Ga4N3Sb (P3m1), at 2 GPa
functional: GFN1-xTB (tight binding)
mean atomic volume: 15.1 A^3/atom

orthorhombic InGaAlSb3 (Imm2, no. 44)
functional: PET-MAD-S 1.6 (machine-learned potential)
mean atomic volume: 31.1 A^3/atom

trigonal PtS2 (P-3m1, no. 164), (0001) plane strained biaxially by +2%, remaining dimensions unchanged
functional: r²SCAN+rVV10
remark: doubtful: it relaxed to a cell whose proportions differ from the given one's by over 8%; without LO-TO splitting
highest-frequency Γ mode without LO–TO splitting: 331 1/cm
expt.: PtS2 (P-3m1): highest zone-centre phonon = 343 cm⁻¹ (film, Raman)

CaC2-type BaO2, (110) biaxial strain, ε = -1%
functional: MACE-MPA-0 (machine-learned potential)
E_strain: 1.900 meV/atom
average in-plane stress (σxx + σyy)/2 (tensile > 0): -1.797 GPa

trigonal Mn3HgSTe3 (P3m1, no. 156), lattice parameters set to Mg3HgSTe3 values
functional: DFT (PBEsol)
average nearest-neighbor distance: 2.646 Å
Mn-site bond distance averaged over the first neighbor shell: 2.666 Å

monoclinic WMo2S6 (Cm, no. 8), ε_[010] = +1.5%, uniaxial
functional: GFN1-xTB (tight binding)
E_strain: 1.873 meV/atom
uniaxial tensile stress (negative in compression): 2.256 GPa

Nb3Mn8Al (P3m1), -1% biaxial strain in the (0001) plane
functional: PET-OMat-S (machine-learned potential)
mean atomic volume: 12.8 A^3/atom

rhombohedral ZnSnO3 (R32, no. 155)
functional: SevenNet-l3i5 (machine-learned potential)
mean atomic volume: 11.9 A^3/atom

rhombohedral Li6SbBi (R-3m, no. 166), (0001) biaxial strain, ε = +1%
functional: RPBE
hole conductivity effective mass (directional harmonic mean): 0.218 mₑ

rhombohedral ordered In0.8Ga0.2Bi (R3m, no. 160)
functional: PET-MAD-S 1.6 (machine-learned potential)
incompressibility: 35 GPa

hexagonal WHfS2Te2 (P-6m2, no. 187), (0001) plane strained biaxially by +1%, remaining dimensions unchanged
functional: DFT-LDA
DOS within ~0.2 eV of EF: 0.405 states/eV per atom

NbN (P63mc)
functional: DFT (PBEsol)
mean atomic volume: 12.9 A^3/atom
expt.: NbN (Fm-3m): volume = 10.57 Å³/atom (diffraction)

B6N5As (R32)
functional: GFN1-xTB (tight binding)
electron effective mass m*: 1.01 mₑ

monoclinic SnVSe4 (Pc, no. 7)
functional: DFT-LDA
calculated band gap: 0.00 eV

Ce2HfO6 (Immm)
functional: DFT (PBEsol)
hole conductivity effective mass (directional harmonic mean): 1.490 mₑ

orthorhombic CoNiCu (Imm2, no. 44), (100) plane strained biaxially by +3%, remaining dimensions unchanged
functional: DFT (PBEsol)
magnetic moment per atom: 0.76 μ_B/atom

fluorite TiO2
functional: DFT (PBEsol)
electron effective mass m*: 0.68 mₑ
expt.: TiO2 (anatase, I41/amd): electron mass = 1 m_e (smallest effective mass, slightly oxygen-deficient)

orthorhombic MgCoGeO4 (Imma, no. 74), (010) biaxial strain, ε = +1%
functional: MACE-MPA-0 (machine-learned potential)
mean atomic volume: 10.9 A^3/atom

cubic ordered Ga0.25Al0.75N (P-43m, no. 215), strained +3.6% in shear between [001] and [110]
functional: DFT (PBEsol)
electron effective mass m*: 0.43 mₑ

orthorhombic ordered VSi0.5Ge0.5 (Pmmm, no. 47)
functional: WC
DOS within ~0.2 eV of EF: 0.700 states/eV per atom
⟨vF⟩: 4.102 10⁵ m/s

tetragonal CdPbS2 (P4/mmm, no. 123)
functional: DFT (PBE)
mean atomic volume: 22.0 A^3/atom

rhombohedral ordered MgZr0.5Ti0.5S3 (R3, no. 146)
functional: DFT (PBE)
lowest zone-centre optic mode frequency (negative when imaginary): 90.40 1/cm
ε∞ (isotropic average): 9.805
n∞ (orientational average): 3.131

tetragonal Ca2TaPbO6 (P4/mmm, no. 123), at 2.5 GPa
functional: DFT-LDA
DOS within ~0.2 eV of EF: 0.058 states/eV per atom

HfO2 (Pca21), +0.8% uniaxial strain along [100]
functional: DFT (PBEsol)
distance from O to its farthest first-shell neighbor: 2.239 Å
mean lateral strain ε_lat: -0.200 %

hexagonal NbRu4MoC6 (P-6m2, no. 187)
functional: DFT (PBEsol)
formation enthalpy: 0.29 eV/atom

demicheleite-(Cl) (BiSCl), (001) biaxial strain, ε = -1.5%
functional: PBE0@PBE
calculated band gap: 3.18 eV
expt.: unstrained BiSCl (Pnma): band gap = 1.89 eV (experimental value quoted from Springer Materials)

trigonal SnPt2S3Se3 (P3m1, no. 156)
functional: r²SCAN+D3(BJ)
formation enthalpy: -0.44 eV/atom

trigonal NbWS3Te (P3m1, no. 156), (0001) biaxial strain, ε = +3%
functional: LDA (VWN)
DOS within ~0.2 eV of EF: 0.751 states/eV per atom

monoclinic YLuSi2O7 (C2, no. 5), (001) biaxial strain, ε = -0.75%
functional: PBE0@PBE
calculated Eg (direct): 7.490 eV

tetragonal MgMnS2 (P-4m2, no. 115)
functional: r²SCAN+rVV10
hole conductivity effective mass (directional harmonic mean): 1.622 mₑ
maximum local spin moment: 4.139 μ_B

rutile SnO2 (P42/mnm, no. 136)
functional: hybrid DFT (HSE06)
calculated band gap: 2.84 eV
expt.: band gap = 3.5 eV (rutile)

MgCuP (Pnma), +1.5% shear strain between [100] and [001]
functional: PET-MAD-S 1.6 (machine-learned potential)
E_strain: 0.513 meV/atom
τ: 0.771 GPa